| Crystal | Space group | Case | measured | Functional | Result |
|---|---|---|---|---|---|
| tetragonal ZrOS | - | temperature: 300 | ZrOS (P213): volume = 15.40 Å³/atom (diffraction) | self-consistent phonons (a learned potential corrected by PBEsol, on DFT's structure as the potential relaxed it when warm) | lowest static frequency in the superlattice at 300 K by SCPH in a potential corrected to PBEsol 87 cm⁻¹; static frequency of the softest mode that doubles the cell at 300 K by SCPH in a potential corrected to PBEsol 87 cm⁻¹; static frequency of the lowest optical mode at Γ at 300 K by SCPH in a potential corrected to PBEsol 164 cm⁻¹; anharmonicity σ at 300 K by SCPH in a potential corrected to PBEsol 0.17; volume at 300 K by SCPH in a potential corrected to PBEsol 13.56 Å³ per atom; vibrational free energy at 300 K by SCPH in a potential corrected to PBEsol 32.4 meV per atom |
| TaO$_4$Cl | P2$_1$, monoclinic | temperature: 300 | - | self-consistent phonons (a learned potential corrected by PBEsol, on DFT's structure as the potential relaxed it when warm) | lowest static frequency in the superlattice at 300 K by SCPH in a potential corrected to PBEsol 27 cm⁻¹; static frequency of the softest mode that doubles the cell at 300 K by SCPH in a potential corrected to PBEsol 27 cm⁻¹; static frequency of the lowest optical mode at Γ at 300 K by SCPH in a potential corrected to PBEsol 38 cm⁻¹; static frequency of the lowest optical mode at Γ, if it's polar, at 300 K by SCPH in a potential corrected to PBEsol 38 cm⁻¹; anharmonicity σ at 300 K by SCPH in a potential corrected to PBEsol 0.29; volume at 300 K by SCPH in a potential corrected to PBEsol 14.78 Å³ per atom |
| Nb2Ni | I4/mcm | temperature: 300 | - | self-consistent phonons (a learned potential corrected by PBEsol, on DFT's structure as the potential relaxed it when warm) | lowest static frequency in the superlattice at 300 K by SCPH in a potential corrected to PBEsol 60 cm⁻¹; static frequency of the softest mode that doubles the cell at 300 K by SCPH in a potential corrected to PBEsol 77 cm⁻¹; static frequency of the lowest optical mode at Γ at 300 K by SCPH in a potential corrected to PBEsol 111 cm⁻¹; anharmonicity σ, with zero-point motion, at 300 K by SCPH in a potential corrected to PBEsol 0.15; volume at 300 K by SCPH in a potential corrected to PBEsol 15.35 Å³ per atom; vibrational free energy at 300 K by SCPH in a potential corrected to PBEsol -15.1 meV per atom |
| ZnTi$_2$B$_2$ | Cmmm, orthorhombic | temperature: 300 | - | self-consistent phonons (a learned potential corrected by PBEsol, on DFT's structure as the potential relaxed it when warm) | lowest static frequency in the superlattice at 300 K by SCPH in a potential corrected to PBEsol 91 cm⁻¹; static frequency of the softest mode that doubles the cell at 300 K by SCPH in a potential corrected to PBEsol 127 cm⁻¹; static frequency of the lowest optical mode at Γ at 300 K by SCPH in a potential corrected to PBEsol 196 cm⁻¹; anharmonicity σ, with zero-point motion, at 300 K by SCPH in a potential corrected to PBEsol 0.16; volume at 300 K by SCPH in a potential corrected to PBEsol 11.03 Å³ per atom; vibrational free energy at 300 K by SCPH in a potential corrected to PBEsol 50.7 meV per atom |